* Ti3CrC (Pm-3m, #221): r2SCAN largest atomic magnetic moment 3.66 Bohr magnetons, saturation magnetization 0.53 T, unsigned degree of spin polarisation at EF 8 %, ferromagnetic stabilization energy relative to the lowest competing magnetic order 35 meV per magnetic atom
* FePO4 (ferric phosphate) (Pbca, #61): r2SCAN+U largest atomic magnetic moment 3.85 Bohr magnetons, saturation magnetization 0.00 T, ferromagnetic stabilization energy relative to the lowest competing magnetic order -17 meV per magnetic atom [experiment: FePO4 (Pnma): ordered moment = 4.15 μB (for Fe, at 2 K, by neutron diffraction, on a powder)]
* Zn4MoN4 (R-3m, #166): r2SCAN (remark: the magnetic order is undecided) largest atomic magnetic moment 0.55 Bohr magnetons, saturation magnetization 0.09 T, unsigned degree of spin polarisation at EF 8 %, ferromagnetic stabilization energy relative to the lowest competing magnetic order 3 meV per magnetic atom
* Sr2CuTaO6 (I4/m): r2SCAN+U largest atomic magnetic moment 1.03 Bohr magnetons, saturation magnetization 0.00 T, ferromagnetic stabilization energy relative to the lowest competing magnetic order -85 meV per magnetic atom
* Cu3Os4O12 (P2/m): r2SCAN+U largest atomic magnetic moment 0.77 Bohr magnetons, saturation magnetization 0.08 T, unsigned degree of spin polarisation at EF 33 %
* CoPd7Si4 (P-62m, #189): r2SCAN (remark: the magnetic order is undecided) largest atomic magnetic moment 1.65 Bohr magnetons, saturation magnetization 0.03 T, unsigned degree of spin polarisation at EF 1 %, ferromagnetic stabilization energy relative to the lowest competing magnetic order -5 meV per magnetic atom
* Al3CrO6 (R-3, #148): r2SCAN+U largest atomic magnetic moment 2.40 Bohr magnetons, saturation magnetization 0.00 T, ferromagnetic stabilization energy relative to the lowest competing magnetic order -97 meV per magnetic atom
* Sc5MgSi (P21/m): r2SCAN (remark: the magnetic order is undecided) largest atomic magnetic moment 0.45 Bohr magnetons, saturation magnetization 0.07 T, unsigned degree of spin polarisation at EF 1 %
* MnPdPt2 (P4/mmm, #123): r2SCAN largest atomic magnetic moment 4.09 Bohr magnetons, saturation magnetization 0.93 T, unsigned degree of spin polarisation at EF 1 %, ferromagnetic stabilization energy relative to the lowest competing magnetic order 7 meV per magnetic atom
* Fe2GeO5 (Pmc21, #26): HSE06 largest atomic magnetic moment 3.88 Bohr magnetons, saturation magnetization 0.00 T, ferromagnetic stabilization energy relative to the lowest competing magnetic order -270.8 meV per magnetic atom
* V3Te2Se (Pmmn, #59): r2SCAN+rVV10 largest atomic magnetic moment 2.50 Bohr magnetons, saturation magnetization 0.00 T, ferromagnetic stabilization energy relative to the lowest competing magnetic order -197 meV per magnetic atom
* NiPdF4 (P21/c, #14): r2SCAN largest atomic magnetic moment 1.70 Bohr magnetons, saturation magnetization 0.00 T, ferromagnetic stabilization energy relative to the lowest competing magnetic order -41 meV per magnetic atom
* Co4NiPt3 (I4/mmm): r2SCAN largest atomic magnetic moment 2.14 Bohr magnetons, saturation magnetization 1.14 T, unsigned degree of spin polarisation at EF 57 %, ferromagnetic stabilization energy relative to the lowest competing magnetic order 79 meV per magnetic atom
* MnSi (manganese monosilicide) (P4/mmm, #123): r2SCAN largest atomic magnetic moment 2.54 Bohr magnetons, saturation magnetization 0.00 T, unsigned degree of spin polarisation at EF 0.00 %, ferromagnetic stabilization energy relative to the lowest competing magnetic order -78.4 meV per magnetic atom [experiment: MnSi (B20, P213): ordered moment = 0.4 μB (for Mn, approximate, helical ordered state), saturation magnetisation = 0.205 T (bulk)]
* La2NiO5 (P21/c, #14): r2SCAN+U (remark: the magnetic order is undecided) largest atomic magnetic moment 0.46 Bohr magnetons, saturation magnetization 0.00 T, unsigned degree of spin polarisation at EF 95 %, ferromagnetic stabilization energy relative to the lowest competing magnetic order 2 meV per magnetic atom
* Co2HfSnO6 (Pba2): r2SCAN+U+rVV10 largest atomic magnetic moment 2.60 Bohr magnetons, saturation magnetization 0.00 T, ferromagnetic stabilization energy relative to the lowest competing magnetic order -11 meV per magnetic atom
* BiFe3O6 (R-3, #148): r2SCAN+U+rVV10 largest atomic magnetic moment 3.97 Bohr magnetons, saturation magnetization 0.00 T, ferromagnetic stabilization energy relative to the lowest competing magnetic order -161 meV per magnetic atom
* AgGaSiO5 (P1, #1): r2SCAN largest atomic magnetic moment 0.56 Bohr magnetons, saturation magnetization 0.00 T, unsigned degree of spin polarisation at EF 87 %, ferromagnetic stabilization energy relative to the lowest competing magnetic order -14 meV per magnetic atom
* Ni3Mo8N12 (C2/m, #12): r2SCAN largest atomic magnetic moment 0.62 Bohr magnetons, saturation magnetization 0.00 T, unsigned degree of spin polarisation at EF 0.00 %, ferromagnetic stabilization energy relative to the lowest competing magnetic order -18 meV per magnetic atom
* CdMn3S4 (P3m1, #156): r2SCAN+rVV10 largest atomic magnetic moment 4.15 Bohr magnetons, saturation magnetization 0.00 T, ferromagnetic stabilization energy relative to the lowest competing magnetic order -147 meV per magnetic atom
* pseudobrookite ferric titanate: r2SCAN largest atomic magnetic moment 3.77 Bohr magnetons, saturation magnetization 0.00 T, ferromagnetic stabilization energy relative to the lowest competing magnetic order -183 meV per magnetic atom
* SrNiAg (Cmcm, #63): r2SCAN (remark: the magnetic order is undecided) largest atomic magnetic moment 0.43 Bohr magnetons, saturation magnetization 0.00 T, unsigned degree of spin polarisation at EF 0.00 %, ferromagnetic stabilization energy relative to the lowest competing magnetic order -1 meV per magnetic atom
* NaFe4In5Mo6O32 (P1, #1): r2SCAN+U largest atomic magnetic moment 3.90 Bohr magnetons, saturation magnetization 0.00 T, ferromagnetic stabilization energy relative to the lowest competing magnetic order -152 meV per magnetic atom
* ScTi3O6 (C2): r2SCAN+U largest atomic magnetic moment 0.65 Bohr magnetons, saturation magnetization 0.00 T
* CoRu (P63/mmc): r2SCAN largest atomic magnetic moment 1.96 Bohr magnetons, saturation magnetization 0.00 T, unsigned degree of spin polarisation at EF 0.00 %, ferromagnetic stabilization energy relative to the lowest competing magnetic order -11.9 meV per magnetic atom
* Sc3Zr2Co4Pd6Al5 (I-4m2, #119): r2SCAN largest atomic magnetic moment 1.59 Bohr magnetons, saturation magnetization 0.00 T, unsigned degree of spin polarisation at EF 0.00 %, ferromagnetic stabilization energy relative to the lowest competing magnetic order -31 meV per magnetic atom
* CuCrF8 (Cmcm): r2SCAN+U+rVV10 (remark: the magnetic order is undecided) largest atomic magnetic moment 1.18 Bohr magnetons, saturation magnetization 0.00 T, ferromagnetic stabilization energy relative to the lowest competing magnetic order -31 meV per magnetic atom
* FeGa (Pm-3m, #221): PBEsol (remark: the magnetic order is undecided) largest atomic magnetic moment 0.69 Bohr magnetons, saturation magnetization 0.33 T, unsigned degree of spin polarisation at EF 75 %, ferromagnetic stabilization energy relative to the lowest competing magnetic order 4 meV per magnetic atom
* AlTiSe3 (R3m): r2SCAN+rVV10 (remark: the magnetic order is undecided) largest atomic magnetic moment 0.80 Bohr magnetons, saturation magnetization 0.10 T, unsigned degree of spin polarisation at EF 100 %, ferromagnetic stabilization energy relative to the lowest competing magnetic order 0.0 meV per magnetic atom
* Ca2RhO4 (I4/mmm, #139): r2SCAN (remark: the magnetic order is undecided) largest atomic magnetic moment 0.57 Bohr magnetons, saturation magnetization 0.14 T, unsigned degree of spin polarisation at EF 93 %, ferromagnetic stabilization energy relative to the lowest competing magnetic order 1 meV per magnetic atom
* TiIrF5 (C2/m, #12): r2SCAN+U+rVV10 (remark: the magnetic order is undecided) largest atomic magnetic moment 0.40 Bohr magnetons, saturation magnetization 0.06 T, ferromagnetic stabilization energy relative to the lowest competing magnetic order 0.0 meV per magnetic atom
* Co4Rh4IrBe3 (P4/mmm): r2SCAN largest atomic magnetic moment 2.22 Bohr magnetons, saturation magnetization 0.00 T, unsigned degree of spin polarisation at EF 0.00 %, ferromagnetic stabilization energy relative to the lowest competing magnetic order -6.8 meV per magnetic atom